Simulation summary

[PBE] La2PtTiO6 (P4/mmm), at 6 GPa: density of states within about 0.2 eV of the Fermi level = 0.227 states/eV per atom
[PBE] delafossite AlAuO2 (R-3m): elastic constant C33 = 447.4 GPa, elastic constant C44 = 35.70 GPa, Poisson's ratio (Hill average) = 0.316, longitudinal speed of sound in a polycrystal = 5.390 km/s, transverse speed of sound in a polycrystal = 2.794 km/s, elastic Debye temperature = 412.8 K
[PBE] Cr2MoN3 (P-62c): mean distance to the nearest neighbour = 2.078 Å, lattice constant a = 4.808 Å, lattice constant c = 5.367 Å
[rVV10] SnLuPBr (R3m), +1.5% uniaxial strain along [0001], other dimensions held: mean distance to the nearest neighbour = 2.813 Å, shortest distance from Br to its first shell of neighbours = 2.925 Å, longest distance from Br to its first shell of neighbours = 2.925 Å
[PBE] HgCd2SSe2 (Imm2): density = 5.904 g/cm³, mean distance to the nearest neighbour = 2.614 Å, lattice constant a = 4.342 Å, lattice constant b = 13.02 Å, lattice constant c = 6.124 Å, mean distance from the Hg site to its 4 nearest neighbours = 2.663 Å
[WC] ordered In0.5Sc0.25Al0.25N (Cm), +2% uniaxial strain along [100]: volume = 14.1 Å³ per atom
[PBEsol] TiN (titanium mononitride) (Fm-3m), on the lattice of ZrN: density of states within about 0.2 eV of the Fermi level = 0.578 states/eV per atom, mean Fermi velocity = 5.535 10⁵ m/s, shear modulus (Hill average) = 86.62 GPa, Young's modulus (Hill average) = 195.6 GPa, elastic constant C11 = 152.4 GPa, elastic constant C12 = 55.48 GPa [observed: unstrained TiN (NaCl type, Fm-3m): Young's modulus = 390 GPa; unstrained TiN (cubic, Fm-3m): shear modulus = 192 GPa]
[rev-vdW-DF2] CsKSnCl6 (F-43m): volume = 29.7 Å³ per atom
[PBE+D3(BJ)] VCrS4 (P-6m2), +4.5% shear strain between [11-20] and [0001]: density of states within about 0.2 eV of the Fermi level = 0.361 states/eV per atom, spin polarisation near the Fermi level = -22.60 %, largest spin moment on one atom = 0.566 μB, energy relative to the unstrained cell = 1.653 meV/atom, shear stress = 0.661 GPa
[rev-vdW-DF2] B2O3 (boric oxide) (R-3c), +1% biaxial strain in the (0001) plane: volume = 10.2 Å³ per atom [observed: unstrained B2O3 (P3121): volume = 9.05 Å³/atom (diffraction)]
[PBEsol] YAlO3 (yttrium orthoaluminate) (Imma), +0.75% uniaxial strain along [001]: mean electron effective mass = 0.79 electron masses
[PBE] Sn2LaKO6 (P4/mmm), started as P4/mmm: theoretical smallest direct gap = 2.156 eV
[LAK] ordered Sn0.25Si0.75C (P3m1), -3% biaxial strain in the (0001) plane: energy relative to the unstrained cell = 35.91 meV/atom, mean in-plane stress, positive in tension = -16.94 GPa
[PET-OMat-S (machine-learned potential)] NiAl (nickel monoaluminide) (R-3m), +1.6% biaxial strain in the (0001) plane, other dimensions held: lowest optical phonon at the zone centre (negative if imaginary) = 189.3 cm⁻¹
[PBEsol] Hf2PbSrO6 (I-42m): volume = 13.5 Å³ per atom
[PBEsol] RuFeS4 (P2/m): bulk modulus = 175 GPa
[HSE06+D3(BJ)-ATM] ordered Cd0.5Zn0.5Se0.5Te0.5 (R3m), -1.2% biaxial strain in the (10-10) plane: theoretical smallest direct gap = 1.547 eV
[PBE] Ni3Co4Fe7 (P4/mmm), +2% uniaxial strain along [001]: lattice constant a = 2.670 Å, lattice constant c = 22.60 Å, density = 8.273 g/cm³, mean distance to the nearest neighbour = 2.476 Å, shortest distance from Co to its first shell of neighbours = 2.439 Å, longest distance from Co to its first shell of neighbours = 3.139 Å
[PBEsol] tetragonal gadolinium dicarbide (remark: not the ground state): density = 7.189 g/cm³, mean distance to the nearest neighbour = 1.687 Å, lattice constant a = 3.670 Å, lattice constant c = 6.219 Å, mean distance from the Gd site to its 10 nearest neighbours = 2.632 Å [observed: density = 6.9 g/cm³, a = 3.72, c = 6.27 Å (CaC2 type)]
[LDA] ordered HgSe0.5Te0.5 (R-3m): volume = 24.3 Å³ per atom
[LDA] Ag3Sb (Pmm2): density of states within about 0.2 eV of the Fermi level = 0.265 states/eV per atom, mean Fermi velocity = 9.511 10⁵ m/s
[r²SCAN] BiIn2Ni6Sb (Pmm2), +1% biaxial strain in the (100) plane, other dimensions held: mean distance to the nearest neighbour = 2.519 Å, shortest distance from Sb to its first shell of neighbours = 2.392 Å, longest distance from Sb to its first shell of neighbours = 2.731 Å
[PET-OMat-S (machine-learned potential)] SnPdCuAg (R3m): volume = 16.8 Å³ per atom
[PBE] stannite copper manganese tin selenide (I-42m): volume = 24.3 Å³ per atom
[PBEsol] As2Te3 (arsenic(III) telluride), ultrathin sheet: ionization potential = 4.74 eV
[PBEsol] CuNa3O2 (Ibam), -2.4% biaxial strain in the (001) plane, other dimensions held: theoretical band gap = 1.44 eV
[SCAN] Hf4CN3 (C2/m), C2/m order with 38% unlike pairs (remark: doubtful: it includes the strain energy of another functional's geometry): formation energy = -1.80 eV per atom
[r²SCAN+rVV10] Pt2Co2SiSn3 (Pm): density of states within about 0.2 eV of the Fermi level = 0.482 states/eV per atom
[PET-MAD-S 1.6 (machine-learned potential)] Ge4SeTe3 (C2/m): volume = 25.6 Å³ per atom
[PBE+D3(BJ)] Pd3P2S8 (palladium thiophosphate) (P-3m1), -1.5% uniaxial strain along [1-100]: hole mass (harmonic mean over directions) = 1.185 m_e, energy relative to the unstrained cell = 0.363 meV/atom, uniaxial stress, positive in tension = -0.308 GPa
[rev-vdW-DF2] GeSn3O4 (Cm): hole mass (harmonic mean over directions) = 0.949 m_e
[PET-MAD-S 1.6 (machine-learned potential)] D023 hafnium trialuminide, +0.75% biaxial strain in the (100) plane: energy relative to the unstrained cell = 1.131 meV/atom, mean in-plane stress, positive in tension = 1.478 GPa